First-principles data

Crystal, Symmetry, lab value, Theory, Result
trigonal HgSb2O6, P-31m, -, r2SCAN, "m*_DOS,e 0.22 m_e; electron effective mass in the lightest direction 0.21 m_e; electron effective mass in the heaviest direction 0.23 m_e; CB to CB+1 separation ΔE at the CBM k-point 4.96 eV; density of states effective mass of holes m_dh 7.25 m_e; hole effective mass in the lightest direction 0.90 m_e"
rhombohedral NbHSe2, R3m, -, r2SCAN+rVV10, "m*_DOS,e 2.10 m_e; electron effective mass in the lightest direction 0.59 m_e; electron effective mass in the heaviest direction 0.70 m_e; CB to CB+1 separation ΔE at the CBM k-point 1.03 eV; density of states effective mass of holes m_dh 2.74 m_e; hole effective mass in the lightest direction 0.92 m_e"
LiTlS, P4/nmm, -, r2SCAN+rVV10, "m*_DOS,e 0.78 m_e; electron effective mass in the lightest direction 0.26 m_e; electron effective mass in the heaviest direction 0.33 m_e; CB to CB+1 separation ΔE at the CBM k-point 1.40 eV; density of states effective mass of holes m_dh 1.09 m_e; hole effective mass in the lightest direction 0.67 m_e"
LaTeCl, P4/nmm, -, r2SCAN+rVV10, "m*_DOS,e 0.47 m_e; electron effective mass in the lightest direction 0.35 m_e; electron effective mass in the heaviest direction 0.87 m_e; CB to CB+1 separation ΔE at the CBM k-point 1.16 eV; density of states effective mass of holes m_dh 1.18 m_e; hole effective mass in the lightest direction 0.63 m_e"
rhombohedral LiMnAs, R-3m, -, r2SCAN, "m*_DOS,e 1.90 m_e; electron effective mass in the lightest direction 0.58 m_e; electron effective mass in the heaviest direction 1.05 m_e; CB to CB+1 separation ΔE at the CBM k-point 0.83 eV; density of states effective mass of holes m_dh 2.15 m_e; hole effective mass in the lightest direction 0.32 m_e"
cubic BaCuP, P213, -, r2SCAN+rVV10, "m*_DOS,e 2.68 m_e; electron effective mass in the lightest direction 0.61 m_e; electron effective mass in the heaviest direction 0.61 m_e; CB to CB+1 separation ΔE at the CBM k-point 0.07 eV; density of states effective mass of holes m_dh 5.81 m_e; hole effective mass in the lightest direction 1.18 m_e"
cubic PtSnS, P213, -, r2SCAN+rVV10, "m*_DOS,e 4.34 m_e; electron effective mass in the lightest direction 1.62 m_e; electron effective mass in the heaviest direction 1.62 m_e; CB to CB+1 separation ΔE at the CBM k-point 0.30 eV; density of states effective mass of holes m_dh 2.16 m_e; hole effective mass in the lightest direction 0.38 m_e"
monoclinic LiZn2GaO4, Pc, -, r2SCAN, "m*_DOS,e 0.31 m_e; electron effective mass in the lightest direction 0.31 m_e; electron effective mass in the heaviest direction 0.33 m_e; CB to CB+1 separation ΔE at the CBM k-point 3.98 eV; density of states effective mass of holes m_dh 3.78 m_e; hole effective mass in the lightest direction 2.43 m_e"
monoclinic NbS2Br2, C2/m, -, r2SCAN+D4, "m*_DOS,e 1.35 m_e; minimum energy separation to the next conduction band for states near the CBM 0.47 eV; electron effective mass in the lightest direction 0.78 m_e; electron effective mass in the heaviest direction 2.79 m_e; CB to CB+1 separation ΔE at the CBM k-point 0.63 eV; density of states effective mass of holes m_dh 5.08 m_e"
tungstenite (tungsten disulphide), P63/mmc, "WS2 (single-layer 2H, P63/mmc): hole mass 0.45 m_e (monolayer, doped, 85 K, ARPES)", r2SCAN, "m*_DOS,e 1.78 m_e; electron effective mass in the lightest direction 0.51 m_e; electron effective mass in the heaviest direction 0.58 m_e; CB to CB+1 separation ΔE at the CBM k-point 0.84 eV; density of states effective mass of holes m_dh 0.67 m_e; hole effective mass in the lightest direction 0.63 m_e"
tetragonal Cs2Cd2IBr5, I422, -, r2SCAN+rVV10, "m*_DOS,e 0.24 m_e; electron effective mass in the lightest direction 0.21 m_e; electron effective mass in the heaviest direction 0.27 m_e; CB to CB+1 separation ΔE at the CBM k-point 3.85 eV; density of states effective mass of holes m_dh 2.36 m_e; hole effective mass in the lightest direction 1.07 m_e"
tetragonal Li4LaAsI4, I4/mmm, -, r2SCAN+rVV10, "m*_DOS,e 0.54 m_e; electron effective mass in the lightest direction 0.16 m_e; CB to CB+1 separation ΔE at the CBM k-point 0.29 eV; density of states effective mass of holes m_dh 0.98 m_e; hole effective mass in the lightest direction 0.19 m_e; energy separation to the next band at the valence band maximum 0.00 eV"
La3Ga5SnO14, P321, -, r2SCAN, "m*_DOS,e 0.42 m_e; electron effective mass in the lightest direction 0.41 m_e; electron effective mass in the heaviest direction 0.44 m_e; CB to CB+1 separation ΔE at the CBM k-point 1.37 eV; density of states effective mass of holes m_dh 7.50 m_e; hole effective mass in the lightest direction 3.56 m_e"
beta-indium monoselenide, -, "InSe (gamma-rhombohedral, R3m): hole mass 0.17 m_e (along c, quoted measured value from earlier work); InSe (phase not stated): electron mass 0.143 m_e", r2SCAN, "m*_DOS,e 0.12 m_e; electron effective mass in the lightest direction 0.09 m_e; electron effective mass in the heaviest direction 0.15 m_e; CB to CB+1 separation ΔE at the CBM k-point 1.29 eV; density of states effective mass of holes m_dh 0.71 m_e; hole effective mass in the lightest direction 0.11 m_e"
orthorhombic RbFeSe2, Immm, -, r2SCAN+rVV10, "m*_DOS,e 11.19 m_e; electron effective mass in the lightest direction 2.85 m_e; electron effective mass in the heaviest direction 19.84 m_e; CB to CB+1 separation ΔE at the CBM k-point 0.11 eV; density of states effective mass of holes m_dh 1.86 m_e; hole effective mass in the lightest direction 0.51 m_e"
trigonal Mg3Ga4S9, P-3m1, -, r2SCAN+rVV10, "m*_DOS,e 0.25 m_e; electron effective mass in the lightest direction 0.20 m_e; electron effective mass in the heaviest direction 0.58 m_e; CB to CB+1 separation ΔE at the CBM k-point 0.28 eV; density of states effective mass of holes m_dh 4.87 m_e; hole effective mass in the lightest direction 1.56 m_e"
cubic thallium hexachlorostannate (Tl2SnCl6), Fm-3m, -, r2SCAN+rVV10, "m*_DOS,e 0.44 m_e; electron effective mass in the lightest direction 0.45 m_e; electron effective mass in the heaviest direction 0.45 m_e; CB to CB+1 separation ΔE at the CBM k-point 4.34 eV; density of states effective mass of holes m_dh 5.67 m_e; hole effective mass in the lightest direction 1.53 m_e"
MnGe3Te4, Pm, -, r2SCAN+rVV10, "m*_DOS,e 0.28 m_e; electron effective mass in the lightest direction 0.16 m_e; electron effective mass in the heaviest direction 0.36 m_e; CB to CB+1 separation ΔE at the CBM k-point 0.38 eV; density of states effective mass of holes m_dh 0.42 m_e; hole effective mass in the lightest direction 0.14 m_e"
orthorhombic LaSeCl, Pnma, -, r2SCAN+rVV10, "m*_DOS,e 0.65 m_e; electron effective mass in the lightest direction 0.58 m_e; electron effective mass in the heaviest direction 0.77 m_e; CB to CB+1 separation ΔE at the CBM k-point 0.85 eV; density of states effective mass of holes m_dh 1.12 m_e; hole effective mass in the lightest direction 0.48 m_e"
orthorhombic bismuth tribromide (BiBr3), Cmcm, -, r2SCAN+D4, "m*_DOS,e 0.55 m_e; minimum energy separation to the next conduction band for states near the CBM 0.89 eV; electron effective mass in the lightest direction 0.29 m_e; electron effective mass in the heaviest direction 1.50 m_e; CB to CB+1 separation ΔE at the CBM k-point 1.04 eV; density of states effective mass of holes m_dh 3.43 m_e"
rhombohedral cadmium phosphorus triselenide (Cd2P2Se6), R-3, -, r2SCAN+rVV10, "m*_DOS,e 0.28 m_e; electron effective mass in the lightest direction 0.16 m_e; electron effective mass in the heaviest direction 0.90 m_e; CB to CB+1 separation ΔE at the CBM k-point 0.90 eV; density of states effective mass of holes m_dh 3.87 m_e; hole effective mass in the lightest direction 0.62 m_e"
LuAlSnO5, Pbam, -, r2SCAN, "m*_DOS,e 0.35 m_e; electron effective mass in the lightest direction 0.34 m_e; electron effective mass in the heaviest direction 0.38 m_e; CB to CB+1 separation ΔE at the CBM k-point 1.41 eV; density of states effective mass of holes m_dh 10.49 m_e; hole effective mass in the lightest direction 1.42 m_e"
orthorhombic indium monosulfide, Pnnm, electron mass 0.4 m_e (orthorhombic), r2SCAN+rVV10, "m*_DOS,e 0.54 m_e; electron effective mass in the lightest direction 0.17 m_e; electron effective mass in the heaviest direction 0.51 m_e; CB to CB+1 separation ΔE at the CBM k-point 0.99 eV; density of states effective mass of holes m_dh 0.75 m_e; hole effective mass in the lightest direction 0.30 m_e"
triclinic CuZnGeSi2As5, P1, -, "a calculation of effective masses (r2SCAN on HSE06's structure, without spin-orbit coupling)", "m*_DOS,e 0.49 m_e; electron effective mass in the heaviest direction 1.15 m_e; CB to CB+1 separation ΔE at the CBM k-point 1.25 eV; density of states effective mass of holes m_dh 0.45 m_e; largest principal effective mass of holes 1.82 m_e; energy separation to the next band at the valence band maximum 0.20 eV"